Calculated properties

Compound & Symmetry & System & Theory & Volume [Å³/atom] & experiment \\
\hline
ScRh2Si2 & Fmmm & - & PET-OMat-S (machine-learned potential) & 15.7 & - \\
Na2AgBr3 & I4/mmm & - & DFT-r2SCAN & 25.4 & - \\
ordered Zr2In0.5Al0.5 & P-6m2 & - & PET-OMat-S (machine-learned potential) & 21.6 & - \\
KBe2BO3F2 & R32 & - & DFT-r2SCAN & 11.6 & volume = 11.78 Å³/atom (diffraction) \\
ordered AlP0.75As0.25 & R3m & under 2 GPa & DFT-PBEsol & 20.6 & - \\
CsK2F3 & P-3m1 & - & DFT (LDA) & 19.7 & - \\
MgCu2In & Fm-3m & - & DFT-PBEsol & 15.4 & - \\
Ca3PI3 & Pmm2 & - & DFT-r2SCAN & 40.1 & Ca3PI3 (I4132): volume = 33.35 Å³/atom (diffraction) \\
ZrAl & P4/mmm & - & BEEF-vdW & 19.3 & - \\
CaIr2C2 & Fddd & - & r2SCAN+SOC & 14.0 & - \\
stannite Cu2CdGeSe4 & - & - & PBE0+SOC & 23.3 & - \\
ordered ZrSb0.5P0.5 & P63/mmc & - & DFT-r2SCAN & 21.3 & - \\